Formula	Symmetry	Theory	Volume per atom [Å³/atom]	expt.
NaZnSb	P63mc	DFT-PBE	27	NaZnSb (P4/nmm): volume 24.61 Å³/atom (diffraction)
L12 LaPb3	-	BEEF-vdW	32	volume 30.16 Å³/atom (diffraction)
CuSO4·H2O	C2/c, monoclinic	r2SCAN+rVV10	9	CuH2SO5 (P-1): volume 9.69 Å³/atom (100 K, diffraction)
ZrNiSb	Pnma	DFT-r2SCAN	18	-
BaAuTeF	Cmce, orthorhombic	r2SCAN+rVV10	24	-
Rb3BP2	C2/c, monoclinic	HSEsol	31	volume 32.33 Å³/atom (diffraction)
W2NiB2 (tungsten nickel boride)	Immm, orthorhombic	DFT-PBE	10	-
KTlCl4 (potassium thallium chloride)	I-4, tetragonal	r2SCAN+rVV10	30	KTlCl4 (I41/a): volume 30.33 Å³/atom (diffraction)
Li3Fe2P3O8	Pm, monoclinic	r2SCAN+U	12	-
MgSO4	I-4	DFT-r2SCAN	17	MgSO4 (Pnma): volume 11.35 Å³/atom (293 K, diffraction)
Zr2SbSe5I	C2/m, monoclinic	r2SCAN+rVV10	29	-
Cr2TaO6 (chromium tantalum oxide)	Pna2_1, orthorhombic	r2SCAN+U+rVV10	10	-